Simulation summary

With vdW-DF3-opt1, we obtain for TiRuTe (F-43m, no. 216) a computed minimum direct energy gap of 1.260 eV.
With PET-OMat-S (machine-learned potential), we obtain for TaV2Si6 (C222) a Hill-averaged shear modulus G_H of 126.3 GPa, an isotropic Young's modulus in the Voigt–Reuss–Hill (VRH) scheme of 305.1 GPa, a ν_H of 0.208, a longitudinal wave speed c_L in a polycrystal of 7.454 km s⁻¹, an isotropic aggregate V_S of 4.526 km s⁻¹ and a Debye temperature from elastic constants of 625.1 K.
Calculations on Ti₃Mn₂Fe (P4/mmm, no. 123) (-3% equibiaxial strain in (001)) with PET-OMat-S (machine-learned potential) yield a frequency of the lowest Γ-point optical mode (negative values denote imaginary frequencies) of 113.7 cm-1.
With HSE12s, we obtain for Co₂AlGe (P4/mmm, no. 123) (remark: doubtful) a V/N of 12.0 A^3/atom.
Calculations on BePbSb₂ (I-42d, no. 122) (+2% biaxial strain parallel to (100), zero out-of-plane strain) with PET-OMAD-S (machine-learned potential) (remark: without LO-TO splitting) yield a maximum zone-center phonon frequency (no LO-TO splitting) of 459 cm-1.
With HSE06, we obtain for Ca₃MgO₄ (Cmmm, no. 65) a computed bandgap of 5.61 eV.
In the lab, AlN (wurtzite, P63mc) at ambient pressure shows a refractive index of 2.1 (at 555 nm, 300 K). With HSE06+BSE, we obtain for AlN (R3m) (at 2.5 GPa) an index of refraction at 589 nm (excitons included) of 2.167.
With r2SCAN, we obtain for TaRuNi₄ (F-43m, no. 216) (remark: doubtful; without LO-TO splitting) a maximum zone-center phonon frequency (no LO-TO splitting) of 427 cm-1.
Calculations on CaScGa (P6₃/mmc, no. 194) with r2SCAN yield a density of states within about 0.2 eV of the Fermi energy of 0.154 states/eV per atom.
Calculations on BaCaNi₂Si₂ (P4mm, no. 99) with r2SCAN yield a formation energy from the elements of -0.53 eV atom⁻¹.
Calculations on TiZrGe₂As₂ (P4mm, no. 99) with PBEsol+DMFT yield a computed bandgap of 0.00 eV.
With HSE06, we obtain for TiRu₄Pt (F-43m, no. 216) (in the unit cell of TiCo₄Pt) a density of states within about 0.2 eV of the Fermi energy of 0.705 states/eV per atom.
Calculations on In₄P₂AsSb (P3m1, no. 156) with r²SCANh yield a computed bandgap of 0.15 eV.
Calculations on Al₆PAs₅ (C222, no. 21) with PBEsol+D3 (remark: doubtful: it includes the strain energy of another functional's geometry) yield a formation energy from the elements of -0.45 eV atom⁻¹.
With rSCAN, we obtain for CSe2 (Pa-3) (remark: doubtful: it includes the strain energy of another functional's geometry) a formation energy from the elements of 0.63 eV atom⁻¹.
Calculations on V₆RhPd (Pm-3, no. 200) with PBEsol yield a frequency of the lowest Γ-point optical mode (negative values denote imaginary frequencies) of 122.0 cm-1, an electron-phonon coupling strength λ of 0.849 and an electronic MFP λ_e (T = 300 K) of 1.846 nm.
With r2SCAN, we obtain for InAlO₃ (R3m, no. 160) a length of lattice vector a of 3.243 angstrom, a c of 17.94 angstrom, a mass density of 5.787 g cm⁻³, an average nearest-neighbor distance ⟨d_NN⟩ of 1.936 angstrom, a minimum distance from Al to its nearest neighbors of 1.872 angstrom and a longest Al–neighbour distance in the first coordination sphere of 1.890 angstrom.
With HSE06, we obtain for Zr₃HfCN₃ (I4mm, no. 107) a formation energy from the elements of -1.68 eV atom⁻¹.
Calculations on BeZnSe₂ (R-3m, no. 166) with r²SCAN+D3(BJ) yield a formation energy from the elements of -0.42 eV atom⁻¹.
Calculations on MoPt2Ag (P4/mmm) with MACE-MPA-0 (machine-learned potential) yield a formation energy from the elements of -0.22 eV atom⁻¹.
With r2SCAN, we obtain for SrAg₂P₄ (I4/mmm, no. 139) a density of states within about 0.2 eV of the Fermi energy of 0.340 states/eV per atom.
With PBEsol, we obtain for CsKBaMnBr₆ (P3m1, no. 156) a highest Γ-point phonon frequency of the simulation cell of 182.8 cm-1 and a largest atomic spin magnetic moment of 4.471 Bohr magnetons.
Calculations on inverse perovskite Ca₃SnO (+2.25% equibiaxial strain in (110)) with PET-OMat-S+D3(BJ) (machine-learned potential) yield a strain-induced change in total energy of 9.449 meV/atom and an average in-plane stress (tensile positive) of 2.947 GPa.
Calculations on Ru₅NiAl₆ (P4/mmm, no. 123) with MS0 yield a density of states within about 0.4 eV of the Fermi energy of 0.629 states/eV per atom.
Calculations on ScAuAg₂ (I4/mmm, no. 139) with PBEsol (remark: without LO-TO splitting) yield a maximum zone-center phonon frequency (no LO-TO splitting) of 217 cm-1.
Calculations on NiAuSn (I4/mmm) (+1.5% uniaxial strain along [100], other dimensions held) with SCAN+rVV10 yield a density of states within about 0.2 eV of the Fermi energy of 0.674 states/eV per atom.
As measured, PtGe (Pnma) has a formation enthalpy of -90.79 kJ/mol (direct synthesis calorimetry). Calculations on PtGe (P4/nmm, no. 129) with r2SCAN (remark: doubtful: it includes the strain energy of another functional's geometry) yield a formation energy from the elements of -0.38 eV atom⁻¹.
When unstrained Pb3O4 (P42/mbc) is measured, the volume is 18.20 Å³/atom (293 K, diffraction). With PBEsol, we obtain for Pb₃O₄ (Pbam, no. 55) (-0.75% equibiaxial strain in (100)) a V/N of 16.4 A^3/atom.
Calculations on HgZn₃S₃Te (P3m1, no. 156) with Stillinger-Weber (force field) yield a Hill-averaged shear modulus G_H of 33.58 GPa, an isotropic Young's modulus in the Voigt–Reuss–Hill (VRH) scheme of 90.19 GPa, an elastic stiffness coefficient c11 of 161.9 GPa, an elastic stiffness coefficient c12 of 83.23 GPa, an elastic stiffness coefficient c13 of 63.82 GPa and an elastic stiffness coefficient c33 of 127.8 GPa.
With HSE06, we obtain for FrCdCl₃ (Pm-3m, no. 221) (+0.75% [110]/[001] shear strain) a computed minimum direct energy gap of 3.549 eV.
Calculations on Sr₄PBiO (I4mm, no. 107) with LDA (remark: doubtful: it includes the strain energy of another functional's geometry) yield a formation energy from the elements of -1.67 eV atom⁻¹.
With r2SCAN, we obtain for HfMn₃CuZn (R3m, no. 160) a V/N of 12.9 A^3/atom.